Calculated properties

[DFT (PBEsol)] SnSiO4 (space group P312), -1.5% biaxial strain in the (0001) plane: atomic volume = 19.1 Å^3/atom
[r²SCAN+D3(BJ)-ATM] C11H7N (space group P21), P = 6 GPa: atomic volume = 7.9 Å^3/atom [measured: C11H7N (P21) at ambient pressure: volume 10.20 Å³/atom (100 K, diffraction)]
[SevenNet-0 (machine-learned potential)] CuInGaTe4 (space group P222) (remark: doubtful: it relaxed to a cell whose proportions differ from the given one's by over 8%): bulk elastic modulus = 29 GPa
[MACE-MPA-0 (machine-learned potential)] Co4Cu5 (space group I4/mmm): bulk elastic modulus = 153 GPa
[DFT (LDA)] Pb2BiI (space group R-3m): atomic volume = 34.5 Å^3/atom
[evGW0@r²SCAN] HgScAlSe2Te2 (space group C2): calculated electronic band gap = 2.00 eV
[BEEF-vdW] Sc5Fe4Pd (space group P4/mmm): near-Fermi-level density of states (DOS, window half-width ≈ 0.2 eV) = 1.003 states/eV per atom, spin polarisation of the electronic states near the Fermi level = -39.60 %, maximum local spin moment = 2.109 μB
[MACE-MPA-0 (machine-learned potential)] NaCa4Ta3O12 (space group Im-3m): polycrystalline longitudinal elastic wave velocity vl = 5.990 km s⁻¹, transverse acoustic velocity vT in polycrystalline form = 3.021 km s⁻¹, elastic Debye temperature θD = 425.1 K
[PET-OMAD-S+D3(BJ) (machine-learned potential)] CBr4N2S3 (space group Pna21), P = 2 GPa: lowest optical phonon frequency at Γ (imaginary shown as negative) = 21.37 cm⁻¹
[hybrid DFT (HSE06)] C12H20CoN2O12 (space group C2/m), P = 2 GPa: net spin moment = 0.06 μB per atom
[hybrid DFT (HSE06)] Pb2ZnGe2O7 (space group P-421m): calculated electronic band gap = 3.55 eV
[DFT (PBEsol)] Fe5Ga (space group C2/m), in the ferromagnetic phase: formation enthalpy = -0.09 eV atom⁻¹
[DFT (PBEsol)] MgHf4N5 (space group Immm): atomic volume = 11.2 Å^3/atom
[hybrid DFT (HSE06)] Zn3Ga3Si2TaO14 (space group P321), lattice fixed to that of Zn3Al3Si2TaO14: calculated electronic band gap = 4.80 eV
[HISS+SOC] In8P7Sb (space group P-4m2): atomic volume = 26.2 Å^3/atom
[PBEsol+DMFT] CrPt6Mn (space group P4/mmm): calculated electronic band gap = 0.00 eV
[MACE-MPA-0 (machine-learned potential)] AlB2-type CrB2 (space group P6/mmm) (remark: without LO-TO splitting): maximum zone-center phonon frequency (no LO-TO splitting) = 917 cm⁻¹
[hybrid DFT (HSE06)] WMo15 (space group Pm-3m): atomic volume = 15.4 Å^3/atom
[DFT (r2SCAN)] Ni3AgPb2Bi (space group Cm): calculated electronic band gap = 0.00 eV
[DFT (r2SCAN)] HfTa3Mo4 (space group P4/mmm): formation enthalpy = -0.13 eV atom⁻¹
[rSCAN] WTa2S4Se2 (space group P-6m2), ε_biax = -4.5% in the (0001) plane: calculated electronic band gap = 0.00 eV
[DFT (r2SCAN)] Mg2VPN4 (space group Fmm2): calculated electronic band gap = 0.00 eV
[PET-OMat-S (machine-learned potential)] Ga7AlN4P4 (space group P3m1) (remark: without LO-TO splitting): maximum zone-center phonon frequency (no LO-TO splitting) = 604 cm⁻¹
[DFT (r2SCAN)] SrLa2ZrO6 (space group R-3): formation enthalpy = -3.61 eV atom⁻¹
[PET-MAD-S 1.6 (machine-learned potential)] AuZn5 (space group F-43m): atomic volume = 14.8 Å^3/atom
[hybrid DFT (HSE06)] Li2GeBr4 (space group I4/mmm): formation enthalpy = -1.03 eV atom⁻¹
[hybrid DFT (HSE06)] SrCu2O3 (space group Pmmn), at 20 GPa: near-Fermi-level density of states (DOS, window half-width ≈ 0.4 eV) = 0.193 states/eV per atom
[SCAN+rVV10] In6TeSe2S3 (space group P3m1): 50th-percentile optical transition energy = 4.523 eV
[r²SCAN+D3(BJ)] 1T'-TaTe2, P = 1.5 GPa: near-Fermi-level density of states (DOS, window half-width ≈ 0.2 eV) = 0.348 states/eV per atom
[RPA@r²SCAN] CdCN2 (space group R-3m): formation enthalpy = 0.11 eV atom⁻¹
[DFT (PBEsol)] MnTiF6 (space group R-3): bulk elastic modulus = 12 GPa
[DFT (PBEsol)] CaCdNb4O12 (space group C2/m): average electron effective mass = 1.47 mₑ